First-principles data

With r²SCAN, we obtain for Cs2AgBr (R3m) (remark: without LO-TO splitting) a top optical phonon of 78 cm-1. With HSE, we obtain for Ba2LaTaO6 (R-3, No. 148) (remark: without LO-TO splitting) a top optical phonon of 795 cm-1. Experimentally, unstrained Cu2ZnSnS4 (I-4) has a highest zone-centre phonon of 352 cm⁻¹ (single crystal, polarised Raman scattering). Calculations on kesterite CZTS (-1.5% uniaxial strain along [001]) with GGA-PBEsol (remark: without LO-TO splitting) yield a top optical phonon of 340 cm-1. With r²SCAN, we obtain for Co2Fe3 (C2/m, No. 12) (+2.4% biaxial strain in the (001) plane) a volume of 11.8 Å³/atom. Calculations on K2SnSeTe (P2_1/m, No. 11) with r²SCAN+rVV10 yield a computed band gap of 1.05 eV. With r²SCAN, we obtain for HfAg5 (P4/mmm) a density of states within about 0.2 eV of the Fermi level of 0.518 states/eV per atom. With HISS, we obtain for Bi3S3O2 (I4/mmm) a computed smallest direct gap of 1.112 eV. With SevenNet-l3i5 (machine-learned potential), we obtain for Pb3ZnSn2S6 (C2/m, No. 12) a shear modulus (Hill average) of 11.29 GPa, a Young's modulus (Hill average) of 28.62 GPa, a Poisson's ratio (Hill average) of 0.267, a longitudinal speed of sound in a polycrystal of 2.443 km/s, a transverse speed of sound in a polycrystal of 1.377 km/s and an elastic Debye temperature of 154.1 K.